Calculated properties

With r2SCAN, we obtain for LaAlO3 [P-1] a gap slope with pressure of 53.5 meV/GPa, a computed gap slope with log volume of -5.61 eV, a computed least direct gap slope with log volume of -6.60 eV and a hydrostatic bulk modulus of 105 GPa. As measured, LaAlO3 (R-3c) has a bulk modulus of 190 GPa.
With r²SCAN+U, we obtain for trigonal CaMgVF₆ [P3̄1c, trigonal] a gap slope with pressure of 29.3 meV/GPa, a computed gap slope with log volume of -2.29 eV, a computed least direct gap slope with log volume of -2.31 eV, a log moment slope with log volume of 0.01 and a hydrostatic bulk modulus of 78.2 GPa.
With r²SCAN+rVV10, we obtain for monoclinic Rb₂CeAg₂Te₄ [C2/m, monoclinic] a nearest neighbours (Ag–Te) of 2.81 Å, a nearest neighbours (Ce–Te) of 3.08 Å and a nearest neighbours (Rb–Te) of 3.62 Å.
Calculations on orthorhombic Ba₂Y₃Si₂O₈F₅ [Pba2, orthorhombic] with r2SCAN yield a distance to the next valence band of 0.00 eV.
Calculations on monoclinic CuCoOS [P2₁/m, monoclinic] with r2SCAN yield a field gradient Vzz (S) of 1.01 ×10²¹ V/m², a field gradient's asymmetry (S) of 0.41, a quadrupole coupling size (S) of 1.70 MHz and a highest NQR line (S) of 0.873 MHz.
Calculations on RbCoFeCl6 [C2] with r²SCAN+U+rVV10 yield an energy above hull of 30 meV/atom and a density of 2.78 g/cm³.
With r2SCAN, we obtain for tetragonal Y₂Ir₄GaGe₃ [P4̄m2, tetragonal] an elastic constant (C11) of 212 GPa, an elastic constant (C12) of 158 GPa, an elastic constant (C13) of 145 GPa, an elastic constant (C33) of 239 GPa, an elastic constant (C44) of 47.6 GPa and an elastic constant (C66) of 56.8 GPa.
Calculations on tetragonal Mg₂FeIr₅B₂ [P4/mbm, tetragonal] with r2SCAN yield a states at Fermi level with spin-orbit coupling of 0.27 per eV per atom and a cohesive energy with spin-orbit coupling of 5.71 eV/atom.